Q: What does PBEsol give for an In atom occupying a Ge lattice site (site 5 of 5) in Sn5Ge5Si6 (space group P3m1) (on 1 of 15 sublattice sites)?
A: The substitution energy E_sub is 0.2 eV.

Q: What does PBEsol give for a Bi atom occupying a Sn lattice site in PbSn2Se2Te (space group P21) (on 1 of 8 sublattice sites)?
A: The calculated occupied-unoccupied gap is 0.000 eV.

Q: What does HSE06 give for BaLu2O4 (space group I41/amd)?
A: The calculated largest gap near E_F is 4.435 eV and the calculated occupied-unoccupied gap is 4.435 eV.

Task: estimate the optPBE-vdW result for a B atom occupying an Al lattice site in silver aluminate (space group P63/mmc) (on 1 of 8 sublattice sites).
Answer: calculated largest gap near E_F 1.284 eV and calculated occupied-unoccupied gap 1.284 eV
In experiments on undoped AgAlO2 (β, cristobalite type), the band gap is 2.83 eV.

Task: estimate the r2SCAN result for scandium dioxide (space group C2/m).
Answer: length of lattice vector a 6.569 angstrom, lattice parameter b 3.368 angstrom and c 5.745 angstrom

Q: What does PBEsol give for a neutral In-site vacancy in AgZn4In intermetallic (space group F-43m) (relative to the pure elements, supercell of 24 atoms) (remark: doubtful)?
A: The defect formation enthalpy ΔH_f is 0.1 eV.

Task: estimate the HSEsol result for a neutral Al-site vacancy in Hf2AlSi2 (hafnium aluminum silicide) (space group Immm) (30 atoms/cell).
Answer: density of states within about 0.4 eV of the Fermi energy 0.290 states/eV per atom

Task: estimate the LDA result for the (10-11) surface of ilmenite-type calcium stannate (4.5 Å slab).
Answer: calculated direct gap E_g,dir 2.570 eV

Q: What does LDA give for a neutral Al vacancy (next to 6 Al, 2 Cu and 2 Ir) in TiIrCuAl6 (space group P4mm) (36-atom cell)?
A: The density of states within about 0.4 eV of the Fermi energy is 0.462 states/eV per atom.

Task: estimate the HISS+SOC result for the (110) surface of SrPbSe2 (space group P4/mmm) (9.2 Å film).
Answer: E_vac − E_VBM 4.6 eV

Q: What does LDA give for the (110) surface of Ru2AuAl3 (space group P4/mmm) (10.9 Å film)?
A: The calculated band gap is 0.0 eV.

Task: estimate the HSEsol result for a film with its surfaces parallel to the (0001) planes of germanium nitride (t ≈ 8 Å, outermost N atoms replaced with As).
Answer: electron affinity 4.4 eV

Q: What does HSE06 give for neutral antisite Al on the In sublattice in In2GaAl2N5 (indium gallium aluminum nitride) (space group I-4m2) (50 atoms/cell)?
A: The calculated largest gap near E_F is 2.239 eV and the calculated occupied-unoccupied gap is 2.239 eV.

Task: estimate the PBEsol result for the (100) surface of Co2WSi2 (cobalt tungsten silicide) (space group I4/mmm) (5.3 Å slab).
Answer: density of states within about 0.2 eV of the Fermi energy 0.964 states/eV per atom

Q: What does PBEsol give for a neutral P-site vacancy in Sc3P (scandium phosphide) (space group Pnma) (32 atoms/cell)?
A: The density of states within about 0.4 eV of the Fermi energy is 1.179 states/eV per atom.

Task: estimate the PBEsol+DMFT result for a neutral Tb vacancy in TbFe2Si2 (space group I4/mmm) (25-atom cell) (remark: not the ground state).
Answer: maximum dynamically screened moment of a d shell in the paramagnetic state 0.480 Bohr magnetons and max. instantaneous d moment 1.757 Bohr magnetons

Task: estimate the HSE06 result for CaRu2C2 (calcium ruthenium carbide) (space group I4/mmm).
Answer: density of states within about 0.2 eV of the Fermi energy 0.228 states/eV per atom

Task: estimate the rigid-ion Morse (force field) result for Zn4SiGe3O12 (space group Cm).
Answer: average volume per atom 13 Å3/atom

Q: What does r2SCAN give for a neutral Hf vacancy in ScHfTaO6 (space group P42nm) (36-atom cell)?
A: The net spin magnetization integrated over the cell is 4 Bohr magnetons and the largest atomic spin magnetic moment is 1.056 Bohr magnetons.

Q: What does HSE06 give for a neutral Al vacancy (site 2 of 2) in Ga4Al2PAs5 (space group Pm) (24-atom cell) (remark: doubtful)?
A: The net spin magnetization integrated over the cell is 0.250 Bohr magnetons and the largest atomic spin magnetic moment is 0.078 Bohr magnetons.

Task: estimate the r2SCAN result for a neutral Bi vacancy in Mg2GaBiO6 (space group R3) (40-atom cell).
Answer: calculated largest gap near E_F 0.654 eV and calculated occupied-unoccupied gap 0.059 eV

Q: What does HSE06 give for a Sb atom occupying a Te lattice site (site 2 of 3) in Mg3Cd2ZnTe6 (magnesium cadmium zinc telluride) (space group P-4m2) (on 1 of 24 sublattice sites) (remark: doubtful)?
A: The calculated largest gap near E_F is 1.552 eV, the net spin magnetization integrated over the cell is 1 Bohr magnetons and the largest atomic spin magnetic moment is 0.336 Bohr magnetons.

Task: estimate the r2SCAN result for the (11-20) surface of PbSnSe2 (lead tin selenide) (space group R-3m) (10.6 Å slab).
Answer: surface energy σ 0.4 J m-2

Task: estimate the r2SCAN+D3(BJ) result for a Bi atom occupying an As lattice site in beta-arsenic telluride (space group R-3m) (on 1 of 14 sublattice sites).
Answer: length of lattice vector a 4.080 angstrom, c 30.01 angstrom, average bond length at the dopant site (6 nearest neighbors) 3.100 angstrom and relative variation of the volume per atom 2.537 %

Task: estimate the CHGNet 0.3.0 (machine-learned potential) result for Rb2MnF5 (space group P4/mmm) (remark: not the ground state).
Answer: Hill shear modulus 9.07 GPa, VRH-averaged elastic modulus E 24.11 GPa, C11 37.73 GPa, C12 12.17 GPa, C13 13.73 GPa and C33 62.29 GPa

Task: estimate the r2SCAN result for PbNb2V2O11 (lead niobium vanadium oxide) (space group R-3m).
Answer: absorption edge at α = 10 μm⁻¹ 3.330 eV, reflectance (589 nm) 17.68 %, n(589 nm) 2.451, extinction coefficient at 589 nm 0.000, n(193 nm) 1.898 and extinction coefficient at 193 nm 1.307

Q: What does r2SCAN give for the (010) surface of LaCrS3 (space group Pnma) (3.8 Å film)?
A: The largest atomic spin magnetic moment is 2.713 Bohr magnetons.

Q: What does N12 give for ZrTi7N8 (zirconium titanium nitride) (space group Cmmm)?
A: The density of states within about 0.4 eV of the Fermi energy is 0.443 states/eV per atom.

Q: What does HISS give for the (110) surface of Co2PtAl3 intermetallic (space group P4/mmm) (7.9 Å slab)?
A: The magnetization M is 0.5 μ_B/atom.

Task: estimate the TASK result for holmium orthovanadate (space group I41/amd) (remark: doubtful: the run may have ended in a false, metastable or unconverged electronic or spin state).
Answer: calculated band gap 0.0 eV
In experiments on it, the band gap is 3.79 eV (optical absorption).

Task: estimate the PBEsol result for a film with its surfaces parallel to the (100) planes of VZnGa2 intermetallic (t ≈ 9 Å, outermost V atoms replaced with Nb).
Answer: density of states within about 0.2 eV of the Fermi energy 0.752 states/eV per atom, spin polarization around the Fermi energy 0.28 % and largest atomic spin magnetic moment 0.211 Bohr magnetons

Q: What does r2SCAN give for a neutral Li interstitial in ScInN2 (space group C2/c) (32-atom cell, from the pure elements)?
A: The defect formation enthalpy ΔH_f is 3.3 eV.